cuprite (Cu2O) by GW (G0W0 from PBE) → computed smallest direct gap 0.787 eV; vs experimental value: band gap = 2.17 eV (cuprite)
zinc blende ZnO by GW (G0W0 from PBE) → computed smallest direct gap 1.683 eV; vs experimental value: band gap = 3.27 eV (zinc blende)
zinc blende GaAs by PET-OMAD-S+D3(BJ) (machine-learned potential) → volume 22.0 Å³ per atom; vs experimental value: volume = 22.59 Å³/atom (diffraction)
Zr2FeBiTe2 in P-4m2, tetragonal, (001)-plane biaxial strain: -1.5% by DFT-PBEsol → strain normal to the (001) plane 1.421 %
AlRh2 in I4/mmm by DFT-PBE → computed band gap 0.00 eV
CaZn2As2 in P-3m1, on the lattice of CaZn2P2 by DFT-PBEsol → computed smallest direct gap 0.797 eV
RbTi2PCl6 in P4/mmm, tetragonal by DFT-PBEsol → volume 23.3 Å³ per atom
calcite-type SrCO3 in R-3c, -1.5% uniaxial strain along [1-100] by DFT-r2SCAN (remark: doubtful) → hole mass (harmonic mean over directions) 2.621 m_e
CuZnO2 in P3m1, trigonal by SevenNet-l3i5 (machine-learned potential) → volume 12.1 Å³ per atom
TiVO4 in Pmn2_1, orthorhombic by SCAN → density of states within about 0.4 eV of the Fermi level 0.273 states/eV per atom, spin polarisation near the Fermi level 99.64 %, largest spin moment on one atom 1.074 μB
zuktamrurite (FeP2), (001)-plane biaxial strain: +1.5% by DFT-PBEsol → lowest optical phonon at the zone centre (negative if imaginary) 204.6 cm⁻¹
ScTaO4 in Cmmm, orthorhombic by MACE-MPA-0 (machine-learned potential) → lowest optical phonon at the zone centre (negative if imaginary) 17.15 cm⁻¹